Calculated properties

HSE03 predicts that AuInSb (I4mm, no. 107) has a theoretical VBM–CBM gap of 0.00 eV.
HSE06@PBE gives h-BN (P63/mmc) (-3.6% uniaxial strain along [1-100], other dimensions held) a theoretical minimum vertical band gap of 4.993 eV. Experiment gives BN (hexagonal (h-BN), P63/mmc) a smallest direct gap of 6.45 eV (film, doped, 300 K, photocurrent excitation spectroscopy).
HISS predicts that MoFeGaC (P-3m1, no. 164) has a magnetic moment per atom of 0.66 μB per atom.
r²SCAN predicts that Sn2Mg2SSe3 (P3m1, no. 156) has a formation enthalpy of -0.82 eV/atom.